First-principles data

compound; space group; case; method; remark; result; measured
ordered Hf₀.₅Ti₀.₅N; P4/mmm, tetragonal; -; DFT-LDA; -; volume per atom 10.2 Å³ per atom; -
Cu; Fm-3m; -; MEAM (force field); -; "polycrystalline shear modulus in the Voigt-Reuss-Hill approximation 51.51 GPa; Hill-averaged Young's modulus 137.9 GPa; elastic tensor component C11 176.4 GPa; elastic tensor component C12 125.3 GPa; elastic tensor component C44 82.07 GPa"; shear modulus = 46 GPa (298 K, annealed), Young's modulus = 125 GPa (fcc), C11 = 168 GPa (fcc, single crystal), C12 = 122 GPa, C44 = 75.3 GPa (cubic, single crystal, 298 K, adiabatic)
antifluorite Be₂C; -; uniaxial [110] strain of +3%; DFT (PBEsol); -; "mass density 2.423 g cm⁻³; mean distance to the closest neighbouring atom 1.860 Å; minimum distance from C to its nearest neighbors 1.860 Å; maximum first-shell C–neighbour separation r_max 1.908 Å; average transverse strain -0.272 %"; unstrained Be2C (Fm-3m): density = 2.42 g/cm³
FeHf2NbO8; Cmm2; -; DFT (PBEsol); -; largest local magnetic moment (spin contribution) 3.781 Bohr magnetons; -
Sn3SSe5; R3; -; PET-OMAD-S+D3(BJ) (machine-learned potential); -; bulk modulus K 46 GPa; -
Co₃Mn; R3̄m, rhombohedral; -; r2SCAN meta-GGA; -; "density of states within about 0.2 eV of the Fermi energy 0.588 states/eV per atom; mean Fermi velocity ⟨vF⟩ 4.845 10⁵ m/s; spin polarization near the Fermi level -50.44 %; largest local magnetic moment (spin contribution) 3.440 Bohr magnetons"; Co0.75Mn0.25 (alloy, Fm-3m): ordered moment = 0.6 μB (for Co, average moment)
CuAuO2; R-3m; -; DFT (PBE); doubtful; density of states within about 0.2 eV of the Fermi energy 0.796 states/eV per atom; -
TiPO₄; Cmcm, orthorhombic; -; r2SCAN meta-GGA; doubtful; density of states within about 0.4 eV of the Fermi energy 0.208 states/eV per atom; -
MgTe₂; P6₃/mmc, hexagonal; -; PBEsol+D3(BJ); -; volume per atom 30.8 Å³ per atom; MgTe2 (Pa-3): volume = 28.89 Å³/atom (diffraction)
ordered Sc₀.₈Al₀.₂N; R3̄m, rhombohedral; -; DFT (PBE); -; volume per atom 10.9 Å³ per atom; -
AgTaO3; Pm-3m; -3% biaxial strain in the (001) plane; DFT (PBEsol); -; "hole effective mass (harmonic mean over directions) 0.811 m₀; E(ε) − E(0) 40.33 meV atom⁻¹; mean biaxial stress (tension positive) -18.23 GPa"; -
GaB₄P₅; Cm, monoclinic; -; HSE06@PBE; -; theoretical direct gap Eg,dir 1.329 eV; -
SnGe2Te3; C2/m; -; r2SCAN meta-GGA; -; theoretical direct gap Eg,dir 0.317 eV; -
ReHfBa₂O₆; P4/mmm, tetragonal; -; rSCAN; doubtful: it includes the strain energy of another functional's geometry; ΔEf -2.90 eV/atom; -
NbYO₄; P2/c, monoclinic; -; DFT (PBE); -; "lattice constant a 5.135 Å; unit cell dimension b 5.489 Å; lattice parameter c 5.342 Å; mass density 5.451 g cm⁻³; mean distance to the closest neighbouring atom 1.979 Å; conventional unit-cell parameter β 95.92 deg"; NbYO4 (β-fergusonite, C2/c): density = 5.57 g/cm³ (calculated from cell)
Pt3Fe; C2/m; -; DFT-LDA; -; theoretical bandgap 0.00 eV; -
anatase (TiO₂); -; +1.5% (100) biaxial strain; DFT (PBEsol); -; volume per atom 11.5 Å³ per atom; unstrained TiO2 (I41/amd): volume = 12.01 Å³/atom (diffraction)
ordered Ga₀.₂₅Al₀.₇₅Sb; Pmm2, orthorhombic; -; r2SCAN meta-GGA; -; ΔEf 0.09 eV/atom; -
Ti₂HfN₃; Immm, orthorhombic; +2.4% axial strain along [100] at fixed cross-section; DFT (PBE); -; "mean distance to the closest neighbouring atom 2.168 Å; minimum distance from Ti to its nearest neighbors 2.162 Å; maximum first-shell Ti–neighbour separation r_max 2.242 Å"; -
Ti₂Zr₂Ge₃Si₅; C2, monoclinic; -; PET-OMat-S (machine-learned potential); without LO-TO splitting; highest Γ-point phonon frequency 358 cm-1; -
AgSrOF; P4/nmm, tetragonal; -; DFT (PBE); -; theoretical bandgap 0.38 eV; -
ordered Na₀.₅Li₀.₅H; P4/mmm, tetragonal; +1% (001) biaxial strain; DFT (PBE); -; electron effective mass 0.47 m₀; -
GaIn₃Sb₂P₂; Cmm2, orthorhombic; under 4 GPa; DFT (PBE); without LO-TO splitting; highest Γ-point phonon frequency 315 cm-1; -
21R-SiC; -; +1.2% (0001) biaxial strain; GFN1-xTB (tight binding); -; hole effective mass (harmonic mean over directions) 0.744 m₀; SiC (6H, P63mc): hole mass = 1 m_e (p-type, Hall measurements)